Simulation summary

* As4GeS8 (space group F-43m, #216), P = 4.5 GPa: r²SCAN average volume per atom 20.8 A^3/atom
* ordered Ge0.5Si3.5C (space group Imm2, #44): SevenNet-0 (machine-learned potential) average volume per atom 15.6 A^3/atom
* NdBi2O4Cl (space group P4/mmm, #123): BEEF-vdW average volume per atom 18.2 A^3/atom [expt.: volume = 17.16 Å³/atom (diffraction)]
* ordered InAs0.875Sb0.125 (space group P-4m2, #115), (001)-plane biaxial strain: +3.6%: SevenNet-0 (machine-learned potential) average volume per atom 31.4 A^3/atom
* gamma′-TiCo3: PBEsol average volume per atom 11.2 A^3/atom [expt.: volume = 11.38 Å³/atom (diffraction)]
* Zn3SSeTe (space group Imm2, #44), uniaxial [010] strain of +3%: PBEsol average volume per atom 23.3 A^3/atom
* Ta2Co (space group I4/mcm), +0.8% uniaxial strain along [001]: PBEsol average volume per atom 15.1 A^3/atom [expt.: unstrained Ta2Co (I4/mcm): volume = 15.49 Å³/atom (diffraction)]
* In7Ge5 (space group Pmm2, #25): r2SCAN+SOC average volume per atom 23.3 A^3/atom
* gallium (space group Pa-3, #205): WC average volume per atom 18.5 A^3/atom [expt.: Ga (Cmcm): volume = 18.63 Å³/atom (220 K, diffraction)]
* Ru4Cu3Ag2 (space group Imm2), at 6 GPa: PBEsol average volume per atom 13.1 A^3/atom
* sodium antimonate (space group Cmcm, #63), uniaxial [010] strain of +2%: r²SCAN average volume per atom 11.5 A^3/atom [expt.: unstrained NaSbO3 (R-3): volume = 12.92 Å³/atom (diffraction)]
* NbSnS4 (space group Pmmn, #59): r2SCAN+D3(BJ) average volume per atom 21.6 A^3/atom